[r²SCAN] ScAlO3 (R3c, rhombohedral): formation energy from the elements = -3.58 eV/atom
[TPSS] ReSeO6 (P6/mmm, hexagonal) (remark: doubtful: it includes the strain energy of another functional's geometry): formation energy from the elements = -0.75 eV/atom
[optB88-vdW] 2H-TaS2 (P63/mmc): formation energy from the elements = -1.31 eV/atom [experiment: formation enthalpy = -1.223 eV/atom (powder, Kubaschewski's thermochemical tables)]
[PBEsol+D3(BJ)] RbCaInP2 (P-4m2): formation energy from the elements = -0.50 eV/atom
[r²SCAN] HfZr3O8 (C2/c, monoclinic) (remark: doubtful: it includes the strain energy of another functional's geometry): formation energy from the elements = -3.80 eV/atom
[RPBE] RhCo3 (Cmmm, orthorhombic): formation energy from the elements = 0.05 eV/atom
[MACE-MPA-0+D3(BJ) (machine-learned potential)] Y3GaO6 (R3, rhombohedral): formation energy from the elements = -3.28 eV/atom
[r²SCAN] In2Ga2SSe3 (P3m1, trigonal) (remark: doubtful: it includes the strain energy of another functional's geometry): formation energy from the elements = -0.68 eV/atom
[rev-vdW-DF2] ZnGe2SnO5 (P3m1, trigonal): formation energy from the elements = -1.27 eV/atom
[LDA] Al6PAs3Sb2 (Cm, monoclinic) (remark: doubtful: it includes the strain energy of another functional's geometry): formation energy from the elements = -0.34 eV/atom
[PET-OMAD-S (machine-learned potential)] W2N (R-3m, rhombohedral): formation energy from the elements = -0.29 eV/atom [experiment: W2N (Fm-3m): formation enthalpy = -17 kcal/mol (298 K)]
[MACE-MPA-0 (machine-learned potential)] InPbSi (P6_3/mmc, hexagonal): formation energy from the elements = 0.36 eV/atom